Computed values

- CdB₂CGe (space group Ima2, no. 46), under 9 GPa: GGA-PBEsol cell volume per atom 12.2 Å^3/atom
- LaAu (space group Cmcm, no. 63), +1% (001) biaxial strain: GGA-PBEsol cell volume per atom 26.8 Å^3/atom
- Zn₂AsBr (space group R3̄m, no. 166): MACE-MPA-0 (machine-learned potential) cell volume per atom 21.1 Å^3/atom
- ordered IrSi₀.₂₅Ge₀.₇₅ (space group Cm, no. 8): GGA-PBE cell volume per atom 16.3 Å^3/atom
- Mo3ReS8 (space group Pmm2): GFN1-xTB (tight binding) (remark: doubtful: it relaxed to a cell whose proportions differ from the given one's by over 8%) cell volume per atom 17.7 Å^3/atom
- SnO (space group Pmn2₁, no. 31), -2.4% (010) biaxial strain: rVV10 cell volume per atom 19.0 Å^3/atom; vs experimental value: unstrained SnO (P4/nmm): volume = 18.13 Å³/atom (296 K, diffraction)
- ordered HgS₀.₅Se₀.₅ (space group P3m1, no. 156), -1.5% (0001) biaxial strain: PET-OMat-S (machine-learned potential) cell volume per atom 28.4 Å^3/atom
- BaCa₂Bi₂ (space group Cmc2₁, no. 36): GGA-PBEsol cell volume per atom 36.3 Å^3/atom
- TiGe (space group P6₃/mmc, no. 194): GGA-PBE cell volume per atom 21.7 Å^3/atom
- BiSb₃S₃Te₃ (space group R3m, no. 160), -1% strain applied along the [100] axis: PBE+D3(BJ) cell volume per atom 27.7 Å^3/atom
- YScAl₂N₄ (space group P2/m, no. 10), -0.5% (001) biaxial strain: SevenNet-0 (machine-learned potential) cell volume per atom 10.8 Å^3/atom
- AlZrN₂ (space group R3̄m, no. 166): PET-MAD-S 1.6 (machine-learned potential) cell volume per atom 10.3 Å^3/atom
- TaMo2 (space group P-3m1): r²SCAN cell volume per atom 16.4 Å^3/atom
- Sc₂GaN₃ (space group Immm, no. 71), +1.2% strain applied along the [100] axis: GGA-PBEsol cell volume per atom 10.8 Å^3/atom
- FePtNi₆ (space group Fm3̄m, no. 225), +1% (111) biaxial strain: MACE-MPA-0 (machine-learned potential) cell volume per atom 11.9 Å^3/atom
- GeZnO₂ (space group Pmn2₁, no. 31): MACE-MPA-0 (machine-learned potential) cell volume per atom 15.7 Å^3/atom
- Li₂CoTiO₄ (space group C2/m, no. 12): rigid-ion Morse (force field) cell volume per atom 9.3 Å^3/atom
- GeSc₄Te₇ (space group P3̄m1, no. 164): vdW-DF cell volume per atom 32.3 Å^3/atom
- Ag₄VAl₃O₈ (space group R3̄m, no. 166): PBE+U cell volume per atom 11.2 Å^3/atom
- γ-Ca₂SiO₄, -1% (100) biaxial strain: rigid-ion Morse (force field) cell volume per atom 13.7 Å^3/atom; vs experimental value: unstrained Ca2SiO4 (Pnma): volume = 13.72 Å³/atom (diffraction)
- rh-In₂O₃: LDA cell volume per atom 12.4 Å^3/atom; vs experimental value: volume = 12.61 Å³/atom (diffraction)
- B2 CuZr, -1.5% (111) biaxial strain: GGA-PBEsol cell volume per atom 16.7 Å^3/atom
- Mg₂CdZnO₄ (space group Pm, no. 6), +0.8% (001) biaxial strain: GGA-PBEsol cell volume per atom 13.0 Å^3/atom
- ordered Hf₀.₂₅Ti₀.₇₅O₂ (space group P2/m, no. 10), -1% (001) biaxial strain: GGA-PBE cell volume per atom 11.1 Å^3/atom